r²SCAN predicts that a neutral missing Hf atom (site 3 of 3) in ordered HfTa0.5Nb0.5C2 in C2/m (pure-element reservoirs, 32-atom supercell) has a formation energy of 6.47 eV.
PBE+D3(BJ) predicts that Br at the Se position in ordered AlSe0.5S0.5 in P-6m2 (sublattice concentration 1/8) has a lattice constant a of 3.628 Å, a lattice constant c of 16.06 Å, a mean distance from the doped site to its 3 nearest neighbours of 2.637 Å and a change in volume per atom of -0.339 %.
GGA-PBEsol gives an ordered In0.5Al0.5P0.5As0.5(11-20) slab in R3m (6.1 Å slab) an electron affinity of 4.87 eV.
In experiments on ZnS (8-layer polytype, P63mc), the volume is 19.71 Å³/atom (diffraction). CHGNet 0.3.0 (machine-learned potential) predicts that 6H-ZnS has a volume of 20.2 Å³/atom.
Measurements on AgGaS2 (I-42d) find a formation enthalpy of -302.8 kJ/mol (298 K, EMF). GGA-PBEsol gives chalcopyrite AgGaS2 in I-42d a formation energy of -0.52 eV/atom.
As measured, undoped In0.5Ga0.5P (alloy, F-43m) has a band gap of 1.9 eV (295 K). HSE gives Hf at the In position (site 1 of 2) in ordered In0.5Ga0.5P in Cm (11.1% Hf doping) (remark: doubtful) a calculated widest gap near the Fermi level of 1.480 eV, a net spin moment of the cell of 1 μB and a largest spin moment on one atom of 0.426 μB.
GGA-PBEsol predicts that In substituting for Si in WGeSi in I4mm (1 in 9) has a density of states within about 0.4 eV of the Fermi level of 0.227 states/eV per atom.
rev-vdW-DF2 predicts that an atomically thin sheet of ordered Sn0.5Ge0.5Se in P2_1/m (1 layer thick) has an electron affinity of 4.12 eV.
GGA-PBE gives a neutral Zr-on-Pb antisite (site 1 of 2) in Pb3ZrTi2O9 in Pmm2 (30 atoms per supercell) a calculated widest gap near the Fermi level of 2.828 eV and a calculated gap between filled and empty levels of 0.000 eV.
HSEsol gives Pb at the Al position (next to 1 Al and 3 Te) in a sheet of ordered AlTe0.5Se0.5 (sublattice concentration 1/18) (remark: doubtful) an ionization energy of 4.43 eV.
WC gives an ordered Hf0.5Ti0.5Si(010) slab in P2_1/m (3.7 Å slab) (remark: doubtful: it includes the strain energy of another functional's geometry) a surface energy of 2.11 J/m2.
DFT-LDA gives a neutral missing Sb atom (site 1 of 2) in BiSbSeTe2 in Cm (30 atoms per supercell) (remark: doubtful: the moment doesn't fit the electron count, so bands are partly filled on this k-mesh) a net spin moment of the cell of 0.557 μB and a largest spin moment on one atom of 0.039 μB.
MACE-MPA-0 (machine-learned potential) predicts that Y2ScAlO6 in R3 has a shear modulus (Hill average) of 72.31 GPa, a Young's modulus (Hill average) of 189.0 GPa, a highest zone-centre vibration of the computed cell of 620.6 cm⁻¹, an energy of mixing from YAlO3 and YScO3 in the R-3 structure of 14.83 meV/atom, a Poisson's ratio (Hill average) of 0.307 and a longitudinal speed of sound in a polycrystal of 7.492 km/s.
r²SCAN predicts that a GaAlNP(11-20) slab in P3m1 (3.5 Å slab) has an ionization energy of 5.89 eV.
r²SCAN predicts that a TiMoN2(10-10) slab in P-3m1 (9.8 Å slab) has a calculated band gap of 0.00 eV.
GGA-PBEsol gives an ordered In0.8Ga0.2Sb(11-20) slab in R3m (9.1 Å slab) an ionization energy of 4.59 eV.
GGA-PBE predicts that Sn at the Ga position (site 1 of 2) in GaAl2N3 in R3 (sublattice concentration 1/8) has a lattice constant a of 5.499 Å, a lattice constant c of 15.44 Å, a mean distance from the doped site to its 4 nearest neighbours of 2.145 Å and a change in volume per atom of 2.029 %.
SevenNet-l3i5 (machine-learned potential) predicts that a neutral Co-on-Si antisite (6-fold site) in CoPt3Ge2Si2 in Pm (pure-element reservoirs, 32-atom supercell) has a formation energy of 1.81 eV.
HSE predicts that the (110) surface of rock-salt CaTe in Fm-3m (6.7 Å film) has a calculated smallest direct gap of 1.673 eV.
PBE+D3(BJ) gives an atomically thin sheet of ordered In0.5Ga0.5Se0.75Te0.25 in Pm (1 layer thick) a formation energy of -0.38 eV/atom.
PBE+D4 predicts that SrCu2Ga in R-3m has a density of states within about 0.2 eV of the Fermi level of 0.480 states/eV per atom and a mean Fermi velocity of 6.253 10⁵ m/s.
r²SCAN gives the (0001) surface of D019 Ti3Ga in P63/mmc (20.7 Å film) a surface energy of 2.12 J/m2.
r2SCAN+rVV10 predicts that As substituting for Te (site 3 of 3) in NbWSTe3 in P3m1 (1 in 12) has a lattice constant a of 3.483 Å, a lattice constant c of 13.72 Å, a mean distance from the doped site to its 3 nearest neighbours of 2.547 Å and a change in volume per atom of -1.394 %.
r2SCAN0 predicts that ordered In2Si0.5Ge1.5O7 in R-3m has a calculated band gap of 3.88 eV.
vdW-DF-C09 predicts that an atomically thin sheet of 1T-PtSSe (2L) (remark: doubtful) has an electron affinity of 4.33 eV.
GGA-PBE predicts that ZrN in I4/mmm has a resistivity times mean free path, ρλ (along c) of 6.818 10⁻¹⁶ Ω m².
DFT-LDA predicts that a slab cut parallel to the (100) plane of NiPt (parent-cubic {111} orientation, thickness of about 9 Å, with replacement of the outermost platinum by copper) has a calculated band gap of 0.00 eV.
DFT-LDA predicts that a Si2CGe(11-20) slab in R3m (6.7 Å slab) has a work function of 4.63 eV.
GGA-PBEsol predicts that an AlP(0001) slab in R-3m (13.2 Å slab) has a surface energy of 1.53 J/m2.
r²SCAN gives Bi at the Cd position (next to 4 Br and 2 S) in CdSbS2Br in C2/m (sublattice concentration 1/6) a substitution energy of 1.76 eV.
r²SCAN gives In at the Mo position (site 2 of 2) in Mo3CrN4 in P-6m2 (sublattice concentration 1/12) (remark: doubtful) a density of states within about 0.4 eV of the Fermi level of 0.484 states/eV per atom.
Experiment gives Hf0.5Ti0.5O2 (orthorhombic, Pbcn) an optical gap of 3.42 eV (film, annealed, indirect allowed transition, XPS Hf:Ti 0.38:0.62, optical absorption). PBE0 predicts that ordered Hf0.5Ti0.5O2 in P2/c has a calculated band gap of 5.09 eV.